Computed values

Cd₃MnTe₄ (R3m) (AFM, alternating (101̄0) planes) was studied in Hartree-Fock, where its maximum local spin moment equals 4.741 μB.
Within PBEsol+SOC, CeBr₃ (Cmcm) is found to have a maximum local spin moment of 0.917 μB and a maximum magnitude of the site-projected orbital moment of 1.090 μB.
2H delafossite CuCrO₂ (parallel (FM) spin order) was studied in HLE17, where its maximum local spin moment equals 3.040 μB. Measurements on CuCrO2 (R-3m) find an ordered moment of 2.8 μB (for Cr, give or take 0.2, the largest moment of an elliptical helix, at 5 K, by neutron diffraction, on a single crystal).
Within r2SCAN+rVV10, SrCaLa₂CoTe₂O₁₂ (R3) is found to have a maximum local spin moment of 2.624 μB.
A two-dimensional structure of CoCrS₂Br₂ (uniaxial strain εxx = +1%, x ∥ shortest lattice vector) was studied in DFT (LDA), where its maximum local spin moment equals 2.631 μB.
K₂MoOCl₅ (I4mm) (uniaxial [100] strain of -2%) was studied in WC, where its maximum local spin moment equals 0.818 μB.
C8H12Cl4N4O2V2 (P-1) (at 1 GPa) was studied in rVV10, where its maximum local spin moment equals 0.672 μB.
Na₂AuCoO₄ (Pm) (under biaxial strain of +2% in the (100) plane, other dimensions fixed) was studied in hybrid DFT (HSE06), where its maximum local spin moment equals 1.793 μB.
LiNi₂Ga₃O₈ (Cm) was studied in DFT (r2SCAN), where its maximum local spin moment equals 1.710 μB.
Within r2SCANh, GdAgO2 (P63/mmc) is found to have a maximum local spin moment of 6.771 μB.
UCu₂P₂O₁₀ (C2/m) was studied in PBEsol+U+D3(BJ), where its maximum local spin moment equals 0.609 μB.
CuMoF6 (R-3) was studied in DFT-PBEsol (remark: doubtful: the result may have an error that comes from the set-up or the analysis), where its maximum local spin moment equals 0.694 μB.
Within BEEF-vdW, Cs₂KMoBrCl₅ (I4mm) is found to have a maximum local spin moment of 2.505 μB.
Gd2Mn2O7 (C2/m) (-1.2% uniaxial strain along [100]) was studied in hybrid DFT (HSE06), where its maximum local spin moment equals 6.865 μB.
ZnVO₃ (C2/c) (ferromagnetic) was studied in hybrid DFT (HSE06), where its maximum local spin moment equals 1.044 μB.
Nd₂InNO₃ (I4mm) was studied in hybrid DFT (HSE06), where its maximum local spin moment equals 2.844 μB.